DFT results

PBEsol0 run on monoclinic lithium metaborate (C2/c) finished: calculated minimum vertical band gap = 8.447 eV; vs expt.: LiBO2 (P21/c): optical gap = 7.56 eV (vacuum-UV transmission cutoff)
HSE06 run on YSi2TaO8 (I-4m2) finished: calculated minimum vertical band gap = 5.227 eV
GFN1-xTB (tight binding) run on h-BN (P63/mmc), -1.5% uniaxial strain along [1-100] finished: calculated minimum vertical band gap = 4.070 eV; vs expt.: BN (hexagonal (layered), P63/mmc): smallest direct gap = 6.42 eV (film, 300 K, photocurrent excitation spectroscopy)
MN15-L run on rhombohedral ordered Cd₀.₈Zn₀.₂Te (R3m) finished: calculated minimum vertical band gap = 1.104 eV; vs expt.: Cd0.8Zn0.2Te (alloy, F-43m): band gap = 1.57 eV (300 K, optical transmission cut-on)
HSE06 run on Cs4ZnP2 (R-3m), +1.6% biaxial strain in the (0001) plane, other dimensions held finished: calculated minimum vertical band gap = 1.689 eV
r2SCAN run on rhombohedral HfSn₃S₅Se₃ (R3m) finished: calculated minimum vertical band gap = 0.619 eV
MN15 run on trigonal Mg₂BeZn₃Te₆ (P3m1) finished: calculated minimum vertical band gap = 3.509 eV
HSE06 run on trigonal RbMgBiBr₆ (P312), on the lattice of CsMgBiBr6 finished: calculated minimum vertical band gap = 4.464 eV
QSGW run on monoclinic GaAlInB₂N₅ (Cm), -2.4% biaxial strain in the (001) plane finished: calculated minimum vertical band gap = 3.943 eV
HSE06 run on rhombohedral BiAlO₃ (R3c), +2.4% biaxial strain in the (11-20) plane finished: calculated minimum vertical band gap = 4.193 eV
DD-r2SCANH run on A-type yttrium sesquioxide, +2.4% biaxial strain in the (0001) plane finished: calculated minimum vertical band gap = 7.074 eV; vs expt.: unstrained Y2O3 (Ia-3): band gap = 5.6 eV (approximate value)
B3PW91 run on SrCdSn2O6 (R3) finished: calculated minimum vertical band gap = 3.194 eV
DD-RSH-CAM run on Y2ScInN4 (Cmmm), at 7.5 GPa finished: calculated minimum vertical band gap = 1.894 eV
optB86b-vdW run on trigonal KLiZnTe₂ (P3m1) finished: calculated minimum vertical band gap = 0.748 eV
HSE06 run on double perovskite Ba₂ScSbO₆, +1.5% biaxial strain in the (001) plane finished: calculated minimum vertical band gap = 5.173 eV; vs expt.: unstrained Ba2ScSbO6 (Fm-3m): band gap = 4.2 eV (powder, diffuse reflectance)
PBEsol run on rhombohedral ordered ZnS₀.₇₅Te₀.₂₅ (R3m) finished: calculated minimum vertical band gap = 0.189 eV
r2SCAN+D4 run on rhombohedral ordered Mg₀.₄Hg₀.₂Zn₀.₄Te (R3m), +6.75% shear strain between [0001] and [11-20] finished: calculated minimum vertical band gap = 1.052 eV
HSE06 run on triclinic BeCu₂SnSeS₃ (P1) finished: calculated minimum vertical band gap = 1.681 eV
DD-RSH-CAM run on orthorhombic BaAlGaSe₄ (Ama2), -3% uniaxial strain along [001] finished: calculated minimum vertical band gap = 4.106 eV
HSEsol run on trigonal ordered Cs₀.₅K₀.₅ZnP (P3̄m1) finished: calculated minimum vertical band gap = 1.394 eV
GW (G0W0 from r2SCAN) run on SnGe2S6 (C2/c), on the lattice of SnGe2Se6 finished: calculated minimum vertical band gap = 3.162 eV
PBEsol run on cubic Mg₆GeO₈ (Fm3̄m), at 3 GPa finished: calculated minimum vertical band gap = 4.388 eV
HSE06 run on trigonal ordered GaP₀.₅As₀.₂₅Sb₀.₂₅ (P3m1), -2% uniaxial strain along [1-100] finished: calculated minimum vertical band gap = 0.228 eV
DD-PBE0+SOC run on orthorhombic calcium indium oxide (Cmcm) finished: calculated minimum vertical band gap = 3.904 eV; vs expt.: CaIn2O4 (orthorhombic, Pnma): band gap = 3.88 eV (powder, diffuse reflectance)